Calculated properties

monoclinic Hf₄MgMoN₆ in C2/m by r2SCAN → volume 11.1 Å³ per atom
orthorhombic Pd₅Tl₃ in Pmma by revTPSS → volume 17.9 Å³ per atom
C49 Si₂Ti in Cmcm by HSEsol → volume 13.7 Å³ per atom [experiment: Si2Ti (Fddd): volume = 14.14 Å³/atom (diffraction)]
orthorhombic AgLiS₃Si in C222₁ by r2SCAN → volume 20.5 Å³ per atom
tetragonal B₄Mo₄Si in P4̄m2 by r2SCAN → volume 10.5 Å³ per atom
tetragonal BaGeOZr₂ in P4/nmm by r2SCAN → volume 20.9 Å³ per atom
rhombohedral Hf₂N₅RbTi₂ in R3̄m by r2SCAN → volume 12.3 Å³ per atom
tetragonal Ag₂GeMgO₄ in I4̄ by r2SCAN → volume 13.7 Å³ per atom
Zr2Se3 in C2/m by r2SCAN+rVV10 → volume 22.9 Å³ per atom
InReO4 in C2/c by r2SCAN → volume 17.5 Å³ per atom
Sc3V6C8 in R-3 by r2SCAN → volume 10.7 Å³ per atom
trigonal GeNdO₆Sb in P312 by r2SCAN → volume 12.9 Å³ per atom
YBi3O6 in Ia-3 by r2SCAN+U → volume 16.5 Å³ per atom
rhombohedral Cd₁₅S₁₆Se₁₆Zn in R3 by r2SCAN → volume 22.8 Å³ per atom
orthorhombic B₃HfSc in Cmcm by r2SCAN → volume 11.2 Å³ per atom
orthorhombic Ba₂Ge₂Ni in Cmmm by r2SCAN → volume 26.7 Å³ per atom
hexagonal Pu₂Y in P6/mmm by r2SCAN → volume 29.3 Å³ per atom
Ca3AgO in Pm-3m by r2SCAN → volume 22.2 Å³ per atom
BCN in Cc by HSE06 → volume 10.8 Å³ per atom
trigonal As₃O₁₂SbSr₂ in P3̄1m by HSE06 → volume 12.9 Å³ per atom
beta-AgI in P63mc by r2SCAN+rVV10 → volume 34.8 Å³ per atom [experiment: volume = 34.03 Å³/atom (diffraction)]
monoclinic CoCu₄Ni₃V₄ in Pm by r2SCAN → volume 11.5 Å³ per atom
trigonal ClFKNSr₂ in P3m1 by r2SCAN → volume 21.8 Å³ per atom
rhombohedral NiO₃Pt in R3̄ by r2SCAN+U → volume 10.6 Å³ per atom